Calculated properties

pyrite-type platinum diantimonide / PET-MAD-S 1.6 (machine-learned potential) / mean atomic volume 23.1 Å3/atom [measured: volume = 22.28 Å³/atom (diffraction)]
gamma-germanium nitride, neutral Ge vacancy defect (6-fold site), 28-atom cell, Ge-rich / MACE-MPA-0 (machine-learned potential) / formation enthalpy 6.32 eV
HfTeS₂ [P2₁/m, monoclinic], free-standing 2D crystal, 1 layer / RPBE (remark: doubtful) / density of electronic states g(E) within roughly 0.2 eV on either side of the Fermi level 0.127 states/eV per atom
H₂CrO₂ [Cmc2₁, orthorhombic], free-standing 2D crystal, 2 layers / r²SCAN+rVV10 (remark: not the ground state) / height difference Δz between the highest and lowest atoms 11.49 Å / average interlayer distance d 5.534 Å
ordered Sn₀.₅Si₀.₅O₂ [Cmmm, orthorhombic], neutral O vacancy defect (3-fold site), 24-atom cell / HSE03 / theoretical widest DOS gap near the Fermi level EF 3.313 eV / theoretical energy gap between occupied and unoccupied states 3.313 eV
BaPCl [Cc, monoclinic] / LAK (remark: doubtful) / CBM effective mass 0.51 mₑ
ordered Sn₀.₇₅Ge₀.₂₅O₂ [P2, monoclinic], substitutional Ga on the Sn site (site 1 of 3), 1 in 6 / PBE+D3 (remark: doubtful: it includes the strain energy of another functional's geometry) / substitutional energy 1.08 eV
LiB4Ge [Pmmm] / AM05 / density of electronic states g(E) within roughly 0.4 eV on either side of the Fermi level 0.264 states/eV per atom
HfNiSi [F-43m] / PBE / mean atomic volume 16.1 Å3/atom
CdZrSb₂ [P3m1, trigonal] / PBE / G_VRH 13.13 GPa / Hill-averaged Young's modulus 35.33 GPa / stiffness matrix element C11 55.00 GPa / stiffness matrix element C12 41.54 GPa / stiffness matrix element C13 21.55 GPa
Mn3ZnCo2Ga2N2 [Fmmm] / PET-OMat-S (machine-learned potential) / mean atomic volume 11.3 Å3/atom
TaRe [Cmmm, orthorhombic], substitutional Sc on the Ta site, 1 in 16 / r2SCAN / substitutional energy 0.42 eV
(001) W₂Mo surface [Fmmm, orthorhombic], 6.7 Å film / r2SCAN (remark: doubtful: it includes the strain energy of another functional's geometry) / surface energy 3.52 J/m²
Sn₂Pb₃Se₄Te [I4mm, tetragonal], neutral antisite Te on the Pb sublattice (next to 2 Se and 4 Te), 30-atom cell / LDA (remark: doubtful: the moment doesn't fit the electron count, so bands are partly filled on this k-mesh) / total spin magnetic moment of the cell 0.840 μ_B / maximum local spin moment 0.237 μ_B
hexagonal niobium diboride, substitutional Zr on the Nb site, 1 in 8 / PBEsol / density of electronic states g(E) within roughly 0.4 eV on either side of the Fermi level 0.316 states/eV per atom
(001) rock-salt lanthanum antimonide surface [Fm-3m, cubic], 13.1 Å film / PBE / surface energy 0.49 J/m²